DFT results

crystal	space group	system	method	remark	volume [Å³ per atom]	experimental value
In3AlAsP3	Pmm2	-	HSE	-	24.9	-
Ge7C	No. 38	biaxially strained by -1.6% in the (001) plane	r²SCAN	-	19.6	-
Sr3Al2O6	No. 139	biaxially strained by +0.8% in the (001) plane	GGA-PBEsol	-	13.0	-
In4AsPBi2	I-4	-0.75% biaxial strain in the (001) plane	PET-MAD-S 1.6 (machine-learned potential)	-	31.9	-
CMo2	No. 164	biaxially strained by -1.5% in the (10-10) plane	WC	-	12.1	-
Y2Ni2Ga	No. 71	biaxially strained by +0.75% in the (001) plane	r²SCAN	-	18.5	-
Ta2Nb3W	Cmmm	-	HSE	-	17.5	-
Ta3VW4	No. 123	-	LDA	-	15.7	-
Cu2SiS3	Cmc21	-1% uniaxial strain along [100]	SG4	-	16.9	-
karrooite (MgTi2O5)	No. 63	-	r2SCAN+D3(BJ)-ATM	-	11.3	volume = 11.37 Å³/atom (diffraction)
SrCaAg2Zn2Si4	No. 21	-	HSE	-	19.2	-
Al3PAs2	No. 44	biaxially strained by +1.5% in the (001) plane	PET-OMat-S (machine-learned potential)	-	22.9	-
B2 YIr	-	-	r2SCAN+rVV10	-	19.7	volume = 19.65 Å³/atom (diffraction)
CuBSSe	No. 9	-	GGA-PBEsol	-	15.1	-
ordered CdS0.75Te0.25	No. 160	-	HISS+SOC	-	27.2	-
B2NP	No. 156	pressure: 8 GPa	GFN1-xTB (tight binding)	-	8.7	-
RbPCl3F	No. 1	-	r²SCAN	-	28.9	-
Y2MnZnC	No. 123	-	r²SCAN	doubtful	19.3	-
RbTaF6	No. 225	+2% [001] uniaxial strain	WC	-	26.1	-
Al2PSb	R3m	+2.4% biaxial strain in the (0001) plane	PET-OMat-S (machine-learned potential)	-	26.2	-
SrPdRuGe2	F222	-	optB86b-vdW	-	19.4	-
BaSr3Ni4Si4	I4mm	at 2 GPa	GGA-PBEsol	-	21.6	-
AgInCl4	No. 82	pressure: 1.5 GPa	PET-MAD-S 1.6+D3(BJ) (machine-learned potential)	-	26.1	-
La10CuAu	No. 139	-	BEEF-vdW	-	33.7	-